DFT results

compound & symmetry & system & theory & remark & result & expt. \\
\hline
ErBiW2O9 & Pnma, no. 62 & - & MS2 & - & volume 13 Å³/atom & volume 13.79 Å³/atom (293 K, diffraction) \\
CsCl-type TlBr & Pm-3m, no. 221 & - & r2SCANh & - & static dielectric constant 58 & static permittivity 30 (B2, at 0.5 to 1 MHz) \\
Ba3Ta2Se9 & P21/c & on the r2SCAN+rVV10 structure & G0W0 from r2SCAN & - & calculated band gap 2.3 eV & band gap 1.6 eV (monoclinic Ba3TM2Se9 type, powder, 298 K, UV-vis diffuse reflectance) \\
NbF5 & C2/m, no. 12 & - & PBE+D3 & - & formation energy -3.1 eV/atom & formation enthalpy -1813.8 kJ/mol (298 K) \\
spherocobaltite (CoCO3) & - & - & HSE06+D3 & D3 may have made this false & elastic constant C33 163 GPa; elastic constant C44 56.2 GPa; elastic constant C66 80.6 GPa & - \\
D023 HfAl3 & I4/mmm, no. 139 & - & r2SCAN+D3 & - & formation energy -0.4 eV/atom & formation enthalpy -0.3835 eV/atom (powder, 300 K, high-temperature direct drop calorimetry) \\
In(OH)3 & R-3, no. 148 & - & B3LYP & - & calculated band gap 4.7 eV & In(OH)3 (Im-3): band gap 5.15 eV \\
hausmannite (Mn3O4) & - & - & vdW-DF3-opt2 & without LO-TO splitting & highest zone-center phonon 593 cm-1 & highest zone-centre phonon 660 cm⁻¹ (tetragonal spinel, single crystal, 300 K, Raman scattering) \\